Calculated properties

In experiments on Mg2SiO4 (forsterite, Pnma), the band gap is 8.7 eV (300 K, normal-incidence specular reflectance). Within r²SCAN, magnesium orthosilicate (space group #227) is found to have a computed widest gap near the Fermi level of 5.981 eV and a computed gap between filled and empty levels of 5.981 eV. A neutral Mg vacancy (site 2 of 2) in Mg2GeHfO6 (space group #146) (calculated in a cell of 40 atoms) was studied in HSEsol, where its computed widest gap near the Fermi level equals 4.634 eV, its computed gap between filled and empty levels equals 0.372 eV, its net spin moment of the cell equals 2 μB and its largest spin moment on one atom equals 0.415 μB. Measurements on undoped SnS1.25Se0.75 (alloy, P-3m1) find an optical gap of 1.71 eV (300 K, piezoreflectance). A neutral Se-on-S antisite (site 1 of 3) in ordered SnS1.25Se0.75 (space group #160) (calculated in a cell of 24 atoms) was studied in PBEsol, where its computed widest gap near the Fermi level equals 0.430 eV and its computed gap between filled and empty levels equals 0.430 eV. As measured, GaAs0.6P0.4 (alloy, F-43m) has a band gap of 1.91 eV (300 K). Within PBE0, Ga5P2As3 (space group Cm) is found to have a computed widest gap near the Fermi level of 2.588 eV and a computed gap between filled and empty levels of 2.588 eV. Experiment gives undoped Li3Sb (β, Fm-3m) a band gap of 1.25 eV. Within HSE06, a neutral Sb vacancy in cubic lithium antimonide (calculated in a cell of 64 atoms) is found to have a computed widest gap near the Fermi level of 1.162 eV, a computed gap between filled and empty levels of 0.000 eV, a net spin moment of the cell of 1 μB and a largest spin moment on one atom of 0.019 μB. BeCdSeTe (space group #156) was studied in PBE0, where its computed widest gap near the Fermi level equals 2.942 eV and its computed gap between filled and empty levels equals 2.942 eV. Within HSE06@PBE, a neutral O vacancy (site 1 of 6) in SnSiGeO6 (space group #1) (calculated in a cell of 27 atoms) is found to have a computed widest gap near the Fermi level of 4.342 eV and a computed gap between filled and empty levels of 4.342 eV. MgZnSSe (space group P3m1) was studied in HSEsol, where its computed widest gap near the Fermi level equals 2.770 eV and its computed gap between filled and empty levels equals 2.770 eV. Within AM05, a neutral P-on-B antisite (next to 3 N and 1 P) in B2NP (space group #160) (calculated in a cell of 28 atoms) is found to have a computed widest gap near the Fermi level of 0.244 eV and a computed gap between filled and empty levels of 0.244 eV. Within revPBE, In incorporated on the Ga sublattice in Nb3Ga3N8 (space group #174) (1/6 substitution) (remark: doubtful: the k-points may have missed a band edge, or a crossing of bands) is found to have a computed widest gap near the Fermi level of 0.663 eV. Within GFN1-xTB (tight binding), As incorporated on the Ge sublattice in ordered Ge0.25Si0.75 (space group #156) (As doping level: 5.56%) is found to have a computed widest gap near the Fermi level of 0.437 eV and a computed gap between filled and empty levels of 0.000 eV. Within LDA, AlBN2 (space group #8) is found to have a computed widest gap near the Fermi level of 2.945 eV and a computed gap between filled and empty levels of 2.945 eV. Within r²SCAN, Si substituting for As (next to 3 Al and 1 Ga) in GaAl4As5 (space group Cm) (1 in 15) is found to have a computed widest gap near the Fermi level of 1.524 eV and a computed gap between filled and empty levels of 0.000 eV. Within optB88-vdW, Mo3WS7Te (space group #156) is found to have a computed widest gap near the Fermi level of 0.266 eV and a computed gap between filled and empty levels of 0.266 eV. When undoped Si3N4 (γ, spinel, Fd-3m) is measured, the band gap is 5.05 eV. S incorporated on the N sublattice (site 2 of 2) in β-silicon nitride (space group #176) (1/24 substitution) was studied in GFN1-xTB (tight binding), where its computed widest gap near the Fermi level equals 3.499 eV and its computed gap between filled and empty levels equals 0.000 eV. Within PBE, a neutral Sc-on-Ga antisite (site 3 of 3) in Ga3ScO6 (space group #146) (calculated in a cell of 40 atoms) is found to have a computed widest gap near the Fermi level of 3.220 eV and a computed gap between filled and empty levels of 3.220 eV. A neutral As-on-Ga antisite (next to 2 As and 2 P) in Al3Ga2P3As2 (space group #8) (calculated in a cell of 30 atoms) was studied in PBEsol, where its computed widest gap near the Fermi level equals 0.632 eV and its computed gap between filled and empty levels equals 0.364 eV. Within WC, a neutral Sc-on-Al antisite (site 4 of 7) in ordered Sc0.125Al0.875N (space group #6) (calculated in a cell of 32 atoms) is found to have a computed widest gap near the Fermi level of 3.754 eV and a computed gap between filled and empty levels of 3.754 eV. Measurements on undoped BiI (C2/m) find a band gap of 0.09 eV (ARPES). Within PBE+D3(BJ), Br incorporated on the I sublattice (site 1 of 2) in beta-bismuth monoiodide (1/12 substitution) is found to have a computed widest gap near the Fermi level of 0.587 eV and a computed gap between filled and empty levels of 0.587 eV. A neutral O vacancy in Sc3GaO6 (space group #148) (calculated in a cell of 40 atoms) was studied in HSEsol, where its computed widest gap near the Fermi level equals 3.747 eV and its computed gap between filled and empty levels equals 3.747 eV. Measurements on undoped CdTe (phase not stated) find a band gap of 1.44 eV (298 K, one of two phases listed, phase not identified). Bi incorporated on the Te sublattice in cadmium telluride (space group #156) (1/18 substitution) was studied in PBEsol, where its computed widest gap near the Fermi level equals 0.411 eV and its computed gap between filled and empty levels equals 0.000 eV. Within HSE06@PBE, a neutral S-on-Te antisite in a sheet of Y2Te2S (35-atom cell) is found to have a computed widest gap near the Fermi level of 1.648 eV and a computed gap between filled and empty levels of 1.648 eV. Within HSE06@PBE, Cs3P2Cl9 (space group #164) is found to have a computed widest gap near the Fermi level of 2.958 eV and a computed gap between filled and empty levels of 2.958 eV. Experiment gives MgZn2O3 (alloy, P63mc) a band gap of 3.99 eV (film, optical transmission). Within PBEsol, a neutral Zn vacancy (site 4 of 4) in MgZn2O3 (space group P3m1) (36-atom cell) (remark: doubtful: the moment doesn't fit the electron count, so bands are partly filled on this k-mesh) is found to have a computed widest gap near the Fermi level of 1.282 eV and a computed gap between filled and empty levels of 0.000 eV.